DFT results

Crystal & Symmetry & System & experiment & Method & Calculated band gap E$_{g}$ [eV] \\
\hline
Li2O & P42/mnm & (110) surface, 12.1 Å film & bulk Li2O (Fm-3m): band gap 8.0 eV & HSE06 & 3.22 \\